Compound & Symmetry & System & observed & Theory & Remark & Result \\
\hline
AgZn2AlSe2S2 & Fmm2 & - & - & r2SCAN meta-GGA & - & mean atomic volume 22.0 Å³/atom \\
Hg$_{3}$MgSeTe$_{3}$ & R3m & biaxially strained by -0.8% in the (0001) plane & - & r2SCAN meta-GGA & - & mean atomic volume 33.2 Å³/atom \\
CsAuS2 & P4/mbm & - & - & DFT (PBEsol) & - & Debye temperature from elastic constants 162.9 K \\
Mo-Al-Cu compound MoAl$_{3}$Cu$_{2}$ & P4/mmm & - & - & HSE06 hybrid DFT & - & formation enthalpy -0.11 eV per atom \\
Ni3AuSn2 & P-3m1 & - & - & PET-OMat-S (machine-learned potential) & - & mean atomic volume 15.2 Å³/atom \\
Ta-Ni-Al compound TaNi$_{3}$Al$_{2}$ & P4/mmm & lattice parameters set to TaIr$_{3}$Al$_{2}$ values & - & optPBE-vdW & - & calculated band-gap energy 0.00 eV \\
Mg$_{2}$SrBaSiGe & Imm2 & - & - & optB86b-vdW & doubtful: it includes the strain energy of another functional's geometry & formation energy referenced to the P4mm phases of BaSrMg$_{2}$Si$_{2}$ and BaSrMg$_{2}$Ge$_{2}$ 0.093 meV atom⁻¹ \\
W-Ru-Al compound WRu$_{3}$Al$_{2}$ & P4/mmm & - & - & HSE12s & - & mean atomic volume 13.6 Å³/atom \\
Pt-Cu compound PtCu & Cmcm & - & - & r2SCAN meta-GGA & - & N(E) within ~0.2 eV of E$_{F}$ 0.720 states/eV per atom; mean carrier speed at the Fermi energy 3.823 10⁵ m/s; intraband plasma frequency ω$_{p}$ (isotropic average) 5.743 eV; orientationally averaged ρλ figure of merit 8.512 10⁻¹⁶ Ω m² \\
NbOCl$_{2}$Br & C2/m & pressure: 2 GPa & - & HSE06+D3(BJ) & - & calculated band-gap energy 3.16 eV \\
SnSiGe$_{2}$ & R3m & pressure: 2 GPa & - & HSE06 hybrid DFT & - & calculated band-gap energy 0.38 eV \\
Al$_{3}$Ga$_{4}$NP$_{6}$ & R3m & - & - & r²SCAN+rVV10 & - & formation enthalpy -0.55 eV per atom \\
BaY$_{2}$O$_{4}$ (barium yttrium oxide) & Fd$\bar{3}$m & - & - & PET-OMAD-S (machine-learned potential) & - & mean atomic volume 17.3 Å³/atom \\
Ti-Ta-Mo compound TiTa$_{2}$Mo$_{5}$ & I4/mmm & - & - & HSE06 hybrid DFT & - & calculated band-gap energy 0.00 eV \\
Ga$_{2}$Al$_{3}$Se$_{8}$ (gallium aluminum selenide) & C2/m & - & - & rVV10 & doubtful: it includes the strain energy of another functional's geometry & formation enthalpy -0.60 eV per atom \\
Cu-Co-Ni compound Cu$_{10}$CoNi & I4/mmm & lattice parameters set to Ir$_{10}$CoNi values & - & PET-OMat-S (machine-learned potential) & - & lowest zone-center optical phonon frequency (negative if imaginary) 62.23 cm⁻¹ \\
Ir-Rh-Co compound Ir$_{5}$RhCo$_{4}$ & Amm2 & - & - & DFT (PBEsol) & - & mean atomic volume 12.5 Å³/atom \\
V$_{2}$Ta$_{3}$CN$_{4}$ & P$\bar{6}$m2 & - & - & r2SCAN meta-GGA & - & electrical resistivity at 300 K 39.6 μΩ-cm \\
L12 MnPd3 & Pm-3m & - & - & r2SCAN meta-GGA & - & formation enthalpy -0.37 eV per atom \\
PoTe$_{3}$Cl$_{4}$ & Cm & - & - & DFT-LDA & doubtful: it relaxed to a cell whose proportions differ from the given one's by over 8% & bulk elastic modulus 26 GPa \\
Mg-Pt-Cu-Ga compound MgPtCuGa & F$\bar{4}$3m & - & - & optPBE-vdW & - & bulk elastic modulus 114 GPa \\
hexagonal HgO & - & - & HgO (Imm2): volume 16.13 Å³/atom (diffraction) & PBEsol+D3(BJ) & - & mean atomic volume 15.7 Å³/atom \\
MnP-type VS & - & biaxially strained by -1% in the (001) plane & - & vdW-DF2 & - & N(E) within ~0.2 eV of E$_{F}$ 0.922 states/eV per atom; ΔE vs. the undeformed cell 2.252 meV atom⁻¹; average in-plane normal stress (+ tensile, − compressive) -1.848 GPa \\
ScIn3N4 & P-43m & - & - & MACE-MPA-0 (machine-learned potential) & without LO-TO splitting & highest phonon wavenumber at q = 0 (without LO–TO splitting) 594 cm⁻¹ \\